First-principles data

We ran r2SCAN meta-GGA on the neutral Si vacancy in a sheet of SSi (in the silicon-rich limit, using a cell of 48 atoms) and found that its ΔE$_f$ is 1.92 eV.

When CaRh2B2 (Fddd) is calculated with r2SCAN meta-GGA, the a-axis lattice constant is 5.926 Å, the unit-cell parameter b is 9.225 Å, the lattice parameter c is 10.51 Å, the volumetric mass density is 6.186 g/cc, the avg. NN distance r$_{NN}$ is 2.244 Å and the minimum interatomic distance is 2.058 Å. Experiment gives it a = 5.832, b = 9.24, c = 10.606 Å (diffraction, on the paper's own axes).